DFT results

TiWNbO9 [P3m1] by DFT (PBEsol) (remark: doubtful: the cell isn't fully relaxed) => mean atomic volume 14 Å³/atom
tetragonal SrC2, -2.4% isotropic strain within the (110) plane by hybrid DFT (HSE06) => mean atomic volume 18 Å³/atom [observed: unstrained SrC2 (I4/mmm): volume = 19.09 Å³/atom (diffraction)]
ZnPb5Se6 [C2/m] by MACE-MPA-0 (machine-learned potential) => mean atomic volume 28 Å³/atom
Sn3V [I4/mmm] by DFT (r2SCAN) => mean atomic volume 23 Å³/atom
BiFrBr6 [R-3] by r²SCANh+SOC => mean atomic volume 38 Å³/atom
SnGe5Se5Te [P3m1], P = 0.5 GPa by r²SCAN+SOC => mean atomic volume 25 Å³/atom
MgCdPbZnSe4 [I-4], +2% uniaxial strain along [110] by DFT (r2SCAN) => mean atomic volume 29 Å³/atom
BiYNa2Te4 [P2/m] by PET-OMAD-S+D3(BJ) (machine-learned potential) => mean atomic volume 29 Å³/atom
Ag3PO4 [R3c] by MACE-MPA-0 (machine-learned potential) => mean atomic volume 15 Å³/atom [observed: Ag3PO4 (P-43n): volume = 13.68 Å³/atom (diffraction)]
TiCoZn [Cmcm] by hybrid DFT (HSE06) => mean atomic volume 13 Å³/atom
Pb2SrCs2Se2S2 [C2/m] by DFT-LDA => mean atomic volume 32 Å³/atom
AlGaTeS2 [Cmc21] by HSE06+D3(BJ) => mean atomic volume 22 Å³/atom
PdO2 [Pa-3] by DFT (PBEsol) => mean atomic volume 11 Å³/atom
NaLiAu2Pb2Te4 [P2] by DFT (PBEsol) => mean atomic volume 29 Å³/atom
Ti2ZrLuP2 [I4mm] by optB88-vdW => mean atomic volume 17 Å³/atom
AlVNb6 [Cmmm] by DFT (PBEsol) => mean atomic volume 17 Å³/atom
PdSr [R-3m] by vdW-DF3-opt2 => mean atomic volume 33 Å³/atom
Ni2LaCaSi4 [Amm2], P = 2 GPa by DFT (PBEsol) => mean atomic volume 17 Å³/atom
SnAu2Zn [Fm-3m] by HISS+SOC => mean atomic volume 19 Å³/atom
AgCuGeS2Te [Cm], +1.5% isotropic strain within the (010) plane by N12 => mean atomic volume 23 Å³/atom
SnGaNi [F-43m] by vdW-DF3-opt1 => mean atomic volume 17 Å³/atom
AlBNP [P3m1], P = 20 GPa by DFT (r2SCAN) => mean atomic volume 10 Å³/atom
ordered Cs0.5Rb0.5Au [P4/mmm] by PET-OMAD-S (machine-learned potential) => mean atomic volume 34 Å³/atom
Al2LiHf3 [P4/mmm] by vdW-DF3-opt1 => mean atomic volume 18 Å³/atom
CdAlAsSe [R3m] by DFT (PBEsol) => mean atomic volume 25 Å³/atom
Zn6SSe5 [P3m1] by PET-OMat-S (machine-learned potential) => mean atomic volume 23 Å³/atom
PtRh [R-3m] by rVV10 => mean atomic volume 15 Å³/atom
Sn3TiS6Te2 [P3m1], uniaxially strained by -4.5% along [11-20] by optB88-vdW => mean atomic volume 25 Å³/atom
PdPtCuHf [Pmmm] by DFT (PBEsol) => mean atomic volume 15 Å³/atom
In3NiAg [P3m1] by DFT-LDA => mean atomic volume 19 Å³/atom
WTiSi [Pnma] by DFT (PBEsol) => mean atomic volume 15 Å³/atom
ordered Ga0.5Al0.5As0.5Sb0.5 [Pmm2] by PET-OMAD-S (machine-learned potential) => mean atomic volume 26 Å³/atom